According to HSE06+D3, cubic I₂InTl (Fm3̄m) has a computed minimum direct band gap of 1.93 eV, a ρ_calc of 6.77 g/cm3 and a decomposition energy (negative if stable) of 33 meV atom⁻¹.
According to HSE06, rhombohedral F₃O₃Rb₃Te (R3) has a computed minimum direct band gap of 4.67 eV and a computed fundamental gap including spin–orbit effects of 4.67 eV.
At the HSE06 level, monoclinic arsenic sulfoiodide (P2₁/c) shows a computed minimum direct band gap of 2.73 eV.
At the HSE06 level, monoclinic potassium disilicate (Cc) shows a computed minimum direct band gap of 6.25 eV.
At the HSE06 level, orthorhombic arsenic pentachloride (Pmmn) shows a computed minimum direct band gap of 2.74 eV.
At the HSE06 level, orthorhombic magnesium diselenite (Pbcn) shows a computed minimum direct band gap of 4.48 eV, a ρ_calc of 4.04 g/cm3 and a decomposition energy (negative if stable) of -26 meV atom⁻¹.
According to HSE06, orthorhombic ordered Na₀.₅Li₀.₅BaSb (Pmma) has a computed minimum direct band gap of 0.95 eV.
According to HSE06, bixbyite scandium oxide has a computed minimum direct band gap of 5.70 eV. Experimentally, Sc2O3 (Ia-3) has a band gap of 6.0 eV (cubic).
According to r2SCAN, tetragonal trisodium phosphate has a computed minimum direct band gap of 4.74 eV.
At the HSE06 level, wurtz-stannite copper zinc silicon sulfide shows a computed minimum direct band gap of 2.67 eV. As measured, it has a smallest direct gap of 3.48 eV (wurtz-stannite, single crystal, E parallel to c, extrapolated to 0 K, piezoreflectance).
According to HSE06, monoclinic bismuth monobromide (C2/m) has a computed minimum direct band gap of 1.26 eV.
According to HSE06, orthorhombic AuNa₂O₂Tl (Pnnm) has a computed minimum direct band gap of 0.71 eV.
At the HSE06 level, monoclinic In₂Sn₁₇ (C2) shows a computed minimum direct band gap of 1.04 eV.
According to HSE06, cubic AgAsBr₆K₂ (Fm3̄m) has a computed minimum direct band gap of 2.63 eV.
According to r2SCAN, RhTaO4 (I41md) has a computed minimum direct band gap of 1.35 eV.
According to HSE06, monoclinic AgAu₂RbSe₂ (C2/m) has a computed minimum direct band gap of 2.59 eV and a computed fundamental gap including spin–orbit effects of 1.77 eV.
At the r2SCAN level, Ru3GaSiP (P212121) shows a computed minimum direct band gap of 0.30 eV.
According to HSE06, CsAc2CuS4 (Cmcm) has a computed minimum direct band gap of 2.27 eV.
According to HSE06, cubic BAs (F-43m) has a computed minimum direct band gap of 4.11 eV, a computed fundamental gap including spin–orbit effects of 1.75 eV, a ρ_calc of 5.24 g/cm3 and a decomposition energy (negative if stable) of 14 meV atom⁻¹. Experimentally, it has a smallest direct gap of 4.12 eV (298 K, ellipsometry), a band gap of 1.82 eV (zincblende) and a density of 5.22 g/cm³.
At the HSE06 level, monoclinic BF₆Na₃ (P2₁/m) shows a computed minimum direct band gap of 8.20 eV.
According to HSE06, tetragonal F₂OScTl (P4/mmm) has a computed minimum direct band gap of 3.98 eV.
At the HSE06 level, orthorhombic Ca₃PSb (Pnma) shows a computed minimum direct band gap of 1.74 eV, a ρ_calc of 2.95 g/cm3 and a decomposition energy (negative if stable) of -21 meV atom⁻¹.
According to HSE06+D3, rhombohedral HfSSe (R3m) has a computed minimum direct band gap of 2.36 eV, a ρ_calc of 6.95 g/cm3 and a decomposition energy (negative if stable) of 14 meV atom⁻¹.
At the HSE06 level, Cu2ZnI4 (I-42m) shows a computed minimum direct band gap of 3.11 eV. In the lab, Cu2ZnI4 (I-42m) shows a band gap of 3.1 eV (film, optical absorption).